Simulation summary

Ba2VSe4 (P21/m) | DFT-HSE06 | calculated least direct gap 1.33 eV
C4H13Na5O16P2 (C2/c) | DFT-HSE06 | calculated least direct gap 6.96 eV | calculated band gap with spin-orbit coupling 6.94 eV
Li2SeBr6 (P-31m) | DFT-HSE06 | calculated least direct gap 3.00 eV | calculated band gap with spin-orbit coupling 2.78 eV | calculated least direct gap with spin-orbit coupling 2.78 eV
C12H22Au2Cl6F4P2 (C2/m) | r2SCAN+rVV10 | calculated least direct gap 3.97 eV | calculated band gap with spin-orbit coupling 3.90 eV
C15H14BrNO4 (P1) | DFT-HSE06 | calculated least direct gap 5.62 eV | calculated band gap with spin-orbit coupling 5.61 eV
SiH2Cl2 (Fdd2) | DFT-HSE06 | calculated least direct gap 6.69 eV | calculated band gap with spin-orbit coupling 6.59 eV
Ca2AlTaO6 (P4mm) | DFT-HSE06 | calculated least direct gap 4.77 eV | calculated band gap with spin-orbit coupling 4.22 eV | calculated least direct gap with spin-orbit coupling 4.64 eV
GaHSe (Cm) | DFT-HSE06 | calculated least direct gap 2.90 eV | calculated band gap with spin-orbit coupling 2.80 eV
Na2PaMoO6 (C2/m) | DFT-HSE06 | calculated least direct gap 1.76 eV
Na5PuS5 (C2/m) | DFT-HSE06 | calculated least direct gap 1.38 eV
rhombohedral CdSnO3 | DFT-HSE06 | calculated least direct gap 2.87 eV | calculated band gap with spin-orbit coupling 2.79 eV | calculated least direct gap with spin-orbit coupling 2.87 eV; vs measured: band gap = 3.07 eV (ilmenite)
Ga(PHS3)(SH) (P1) | DFT-HSE06 | calculated least direct gap 3.51 eV | calculated band gap with spin-orbit coupling 3.39 eV
Y7PtBr12 (R-3) | DFT-HSE06 | calculated least direct gap 0.80 eV | calculated band gap with spin-orbit coupling 0.51 eV
TbErAc2O6 (P21/c) | DFT-HSE06 (remark: 4f levels left out) | calculated least direct gap 5.88 eV | calculated band gap with spin-orbit coupling 5.73 eV | calculated least direct gap with spin-orbit coupling 5.82 eV
MgMn3O7 (R-3) | DFT-HSE06 | calculated least direct gap 3.76 eV
CrTiBr6 (C2/c) | DFT-HSE06 | calculated least direct gap 2.18 eV
ScIBr (P21/m) | DFT-HSE06 | calculated least direct gap 0.65 eV | calculated band gap with spin-orbit coupling 0.65 eV
C12H18N4 (P21/c) | DFT-HSE06 | calculated least direct gap 4.12 eV | calculated band gap with spin-orbit coupling 4.05 eV
KLiGa2H8 (R-3) | DFT-HSE06 | calculated least direct gap 6.41 eV | calculated band gap with spin-orbit coupling 6.14 eV
CsAgBeF4 (P21/m) | DFT-HSE06 | calculated least direct gap 5.05 eV | calculated band gap with spin-orbit coupling 4.60 eV
Sr5Ru2N7 (P-1) | DFT-HSE06 | calculated least direct gap 1.43 eV
CaF2 (Fm-3m) | DFT-r2SCAN | calculated least direct gap 8.29 eV; vs measured: smallest direct gap = 12.1 eV (far-UV reflectance)
CaFeB14 (Imma) | DFT-HSE06 | calculated least direct gap 1.68 eV
Na4OsN3 (Cc) | DFT-HSE06 | calculated least direct gap 1.79 eV
Ba8As5Cl (I-4) | DFT-HSE06 | calculated least direct gap 1.66 eV | calculated band gap with spin-orbit coupling 1.59 eV
AlSBr (Pca21) | DFT-HSE06 | calculated least direct gap 5.03 eV | calculated band gap with spin-orbit coupling 4.81 eV | calculated least direct gap with spin-orbit coupling 4.90 eV
C3H13CaO11P (P21) | DFT-HSE06 | calculated least direct gap 6.90 eV | calculated band gap with spin-orbit coupling 6.69 eV
post-perovskite MgGeO3 | DFT-HSE06 | calculated least direct gap 4.75 eV | calculated band gap with spin-orbit coupling 4.73 eV; vs measured: MgGeO3 (Pbca): optical gap = 5.68 eV (polycrystal, 295 K, diffuse reflectance)
C12H12BrNO5 (P21) | DFT-HSE06 | calculated least direct gap 3.21 eV | calculated band gap with spin-orbit coupling 3.20 eV
Na2TiPoO6 (R3) | DFT-HSE06 | calculated least direct gap 2.89 eV | calculated band gap with spin-orbit coupling 2.87 eV | calculated least direct gap with spin-orbit coupling 2.91 eV
C7H7NO2 (P21) | DFT-HSE06 | calculated least direct gap 4.87 eV | calculated band gap with spin-orbit coupling 4.83 eV
Ba3Sr4(BO3)3F5 (P63mc) | DFT-HSE06 | calculated least direct gap 6.20 eV | calculated band gap with spin-orbit coupling 6.19 eV